In experiments on ZnSnP2 (I-42d), a = 5.65, c = 11.3 Å (chalcopyrite, 298 K) and the density is 4.527 g/cm³ (chalcopyrite, X-ray). At the LDA level, chalcopyrite zinc tin diphosphide (space group No. 122) shows a lattice constant a of 5.580 Å, a lattice constant c of 11.20 Å, a density of 4.688 g/cm³, a mean distance to the nearest neighbour of 2.381 Å and a shortest distance between two atoms of 2.340 Å.
According to PBEsol, zinc germanium dinitride (ZnGeN₂) (space group No. 14) has a shortest distance between two atoms of 1.852 Å.
According to PBE, a freestanding sheet of Bi₃SbTe₄Se₂ (remark: doubtful) has an electron affinity of 4.39 eV.
At the RPBE level, a P-on-O substitution (PO) (next to 1 Ge, 1 Si and 1 Ti) in SnGeTiSiO₈ (space group No. 44) (1-in-24 replacement) shows a calculated widest gap near the Fermi level of 0.666 eV and a calculated gap between filled and empty levels of 0.666 eV.
According to LDA, Hg₃BiSbS₂Cl₈ (space group No. 8) (remark: doubtful) has a mean electron mass of 1.66 m_e.
At the r²SCAN level, ordered Zr₀.₅Ti₀.₅GeSi (space group No. 22) shows a volume of 16.2 Å³/atom.
At the PBE level, a N-on-C substitution (NC) in B1 tantalum(IV) carbide (1-in-16 replacement) shows a lattice constant a of 4.472 Å, a mean distance from the doped site to its 6 nearest neighbours of 2.302 Å and a change in volume per atom of -0.144 %.
Experimentally, YNbO4 (C2/c) has a volume of 12.22 Å³/atom (diffraction). At the PBEsol level, YNbO4 (space group P2/c) shows a volume of 12.0 Å³/atom.
According to PBEsol, Li₃Ag (space group No. 221) (remark: doubtful: the cell and its end members may not have kept one structure) has an energy of mixing from Li and Ag in the Fm-3m structure of -111.9 meV/atom.
At the r²SCAN+rVV10 level, the (010) surface of C54 TiGe2 (space group Fddd) (8.5 Å film) shows a work function of 4.55 eV.
According to PBE, B20 PtAl (remark: doubtful) has a density of states within about 0.2 eV of the Fermi level of 0.187 states/eV per atom.
According to PBE, a neutral Ca vacancy (VCa) in calcium carbodiimide (CaCN₂) (space group No. 166) (simulation box of 32 atoms) (remark: doubtful: the moment doesn't fit the electron count, so bands are partly filled on this k-mesh) has a net spin moment of the cell of 1.435 μB and a largest spin moment on one atom of 0.096 μB.